Simulation summary

Crystal	Space group	Case	lab value	Functional	Remark	Result
AgCuClBr	P3m1	-	-	PET-MAD-S 1.6+D3(BJ) (machine-learned potential)	without LO-TO splitting	highest-frequency Γ mode without LO–TO splitting 248 1/cm
ordered In0.5Ga0.5Te(11-20)	R-3m	8.3 Å film	-	DFT (PBE)	-	DOS near EF (about ±0.2 eV) 0.353 states/eV per atom
NiRu	P4/mmm	(101) surface, 10.5 Å film	-	AM05	-	surface formation energy 2.56 J/m^2
CoTa3S6	P6322	-	-	LAK	doubtful: it includes the strain energy of another functional's geometry	ΔHf -1.04 eV/atom
antifluorite Mg2Sn	Fm-3m	-	a = 6.763 Å (fluorite type), density = 3.57 g/cm³ (antifluorite)	DFT (PBE)	-	lattice parameter a 6.802 angstrom; theoretical density 3.531 g/cc; mean NN distance 2.945 angstrom; separation of the closest pair of atoms 2.945 angstrom
Ir-Cu compound IrCu2	P-3m1	under -1.5% of biaxial strain in the (0001) plane ({111} on the underlying cubic axes)	-	DFT (PBE)	-	lattice parameter a 2.623 angstrom; c-axis lattice parameter 6.457 angstrom
Ta2NbN3	P-6m2	P substituting for N (next to 3 Nb and 3 Ta), 1 in 12	-	MACE-MPA-0 (machine-learned potential)	-	energy of substitution 2.97 eV
GaAlB4N6	P3m1	-	-	DFT (PBE)	-	static k value 9.3
In4AsN3	P-43m	-	-	DFT (PBEsol)	-	lattice parameter a 5.254 angstrom
lithium silver fluoride LiAgF2	Pmn21	(110) surface plane, 8.5 Å film	-	PET-MAD-S 1.6 (machine-learned potential)	-	surface formation energy 0.35 J/m^2
4H-Ge	P63/mmc	-	Ge (Fd-3m): volume = 22.64 Å³/atom (298 K, diffraction)	PET-OMAD-S (machine-learned potential)	-	volume 22.8 Å³ per atom
calcium magnesium nickel oxide CaMgNi4O8	I-4	-	-	r2SCAN meta-GGA	-	volume 10.6 Å³ per atom
FeB-type YNi(010)	-	4.1 Å film	-	r2SCAN meta-GGA	doubtful	DOS near EF (about ±0.2 eV) 0.400 states/eV per atom
1T-SnS2	-	two-dimensional crystal, 1 layer	-	PBE+D3	-	energy of cleavage 0.33 J/m^2
hexagonal NiS(10-10)	-	9.0 Å film	-	DFT (PBE)	-	surface formation energy 0.44 J/m^2
Al6GaBAs8	P3m1	-	-	MACE-MPA-0 (machine-learned potential)	-	C44 26.50 GPa; highest Γ-point phonon frequency of the simulation cell 408.7 1/cm
sodium zinc antimonide NaZnSb	P4/nmm	(100) surface plane, 4.4 Å film	-	DFT-LDA	-	surface formation energy 0.56 J/m^2
ordered Mg0.5Cd0.5Te(110)	I-42d	4.6 Å film	-	PBE0@PBE	-	electron affinity χ 2.67 eV
Ta2PdS6	C2/m	sheet, 1 layer	-	rSCAN	-	DOS near EF (about ±0.2 eV) 0.118 states/eV per atom
Au-Sn compound AuSn3	P4/mmm	(110) surface plane, 6.3 Å film	-	DFT (PBEsol)	doubtful	DOS near EF (about ±0.2 eV) 0.595 states/eV per atom
IrCu5Al6	Pmmm	Au substituting for Cu (next to 8 Al, 5 Cu and 1 Ir), 1 in 10	-	DFT (PBEsol)	-	lattice parameter a 2.970 angstrom; length of lattice vector b 6.038 angstrom; c-axis lattice parameter 8.847 angstrom; ⟨d⟩ from the doped site to its 14 NNs 2.798 angstrom; per-atom volume change ΔV/V0 1.985 %
InGaNSb	Cm	sheet, 2 layers	-	r2SCAN+rVV10+SOC	-	DOS near EF (about ±0.2 eV) 0.223 states/eV per atom
quartz-type GeO2	-	-	volume = 13.53 Å³/atom (diffraction)	r2SCAN meta-GGA	-	volume 13.7 Å³ per atom
barium copper arsenide BaCu2As2	I4/mmm	(100) surface plane, 4.2 Å film	-	DFT (PBEsol)	-	DOS near EF (about ±0.2 eV) 0.483 states/eV per atom